Calculated properties

According to DFT-PBE, monoclinic Al2GaScN4 (Cm, monoclinic) has a volume of 11.9 Å³ per atom.

According to MACE-MPA-0 (machine-learned potential), orthorhombic TiZrSeS3 (Amm2, orthorhombic) has a volume of 22.3 Å³ per atom.

According to DFT (LDA), monoclinic MgCs2SbI (Cc, monoclinic) has a volume of 43.5 Å³ per atom.

According to DFT-PBEsol, cubic Ag3CuI4 (P-43m, cubic) has a volume of 31.5 Å³ per atom.

At the DFT-PBEsol level, tetragonal NiCoHfSi2 (I-4m2, tetragonal) shows a volume of 13.1 Å³ per atom.

According to DFT-PBEsol, GaSb has a volume of 28.5 Å³ per atom.

According to PET-OMat-S (machine-learned potential), B20 MnSi (P213) has a volume of 11.6 Å³ per atom. In the lab, it shows a volume of 11.82 Å³/atom (diffraction).

According to EAM (force field), gamma-TiCu (P4/nmm) has a volume of 14.8 Å³ per atom. In experiments on TiCu (P4/nmm), the volume is 14.22 Å³/atom (diffraction).

At the PBE+D4 level, KF (Fm-3m) shows a volume of 19.6 Å³ per atom. In the lab, it shows a volume of 19.11 Å³/atom (diffraction).

According to PBE+D3(BJ), W3MoSe4Te4 (Pm) has a volume of 22.1 Å³ per atom.

According to PET-OMat-S (machine-learned potential), C14 Al2Hf (P6_3/mmc, hexagonal) has a volume of 17.3 Å³ per atom.

According to DFT-PBE, orthorhombic Mo2C (Pbcn, orthorhombic) has a volume of 12.5 Å³ per atom.